crystal	space group	functional	remark	magnetic moment [μB/atom]	lab value
FeCoRuGe	P4/nmm, no. 129	DFT-r2SCAN	-	1.3	FeCoRuGe (F-43m): saturation moment per atom 1.25 μB (5 K, isothermal magnetisation)
AlTeI7	P-1, no. 2	r2SCAN+D4	-	0.0	-
ScCoSn	P4_2/mmc, no. 131	DFT-r2SCAN	-	0.0	-
K2NaAlP2	Ibam, no. 72	r2SCANh	-	0.0	-
Pb8BeMn8O11(BO3)7	P1, no. 1	r2SCAN+U	the magnetic order is undecided	0.6	-
SrCa5P4	P2/m	LAK	-	0.0	-
calcium fluoride (CaF2)	I4/mmm, no. 139	DFT-PBE	-	0.0	-
beryllium carbonate (BeCO3)	Ama2, no. 40	PBE0	-	0.0	-
Ca5Sn	I4/mcm, no. 140	DFT-PBE	-	0.0	-
RbRh2VSe6	C2/m, no. 12	r2SCAN+rVV10	the magnetic order is undecided	0.2	-
LiAlSiTe4	I-4, no. 82	r2SCAN+rVV10	-	0.0	-
Mg4ZnO4(OH)2	P-3m1	r2SCAN+rVV10	-	0.0	-
Li2CoFe3O8	P-1, no. 2	r2SCAN+U	-	0.4	-
Ba2FeO3	P2_1/c, no. 14	r2SCAN+U	-	0.0	-
Rb2Cr3Mo3S6	P-6, no. 174	r2SCAN+rVV10	-	0.0	-
Mn3BiN	P-4m2, no. 115	DFT-r2SCAN	-	0.0	-
LaZnPO	P4/nmm, no. 129	DFT-PBE	-	0.0	-
Cs2SrV4O12	P4/mmm, no. 123	DFT-PBE	-	0.0	-
Rh6Al5Si2	R-3m, no. 166	DFT-r2SCAN	-	0.0	-
Mn4FeH	I4/mmm, no. 139	DFT-r2SCAN	the magnetic order is undecided	0.5	-
europium orthosilicate (Eu2SiO4)	C2/m, no. 12	DFT-PBE	-	2.0	Eu2SiO4 (orthorhombic, Pnma): saturation moment per atom 1.86 μB (single crystal, 0 K)
Tm5Al2Si	Cmcm, no. 63	DFT-r2SCAN	4f moments left out	0.0	-
VO(OH)	Pnma	DFT-r2SCAN	-	0.5	-
Rb3FeO3	C2/m, no. 12	DFT-r2SCAN	-	0.0	-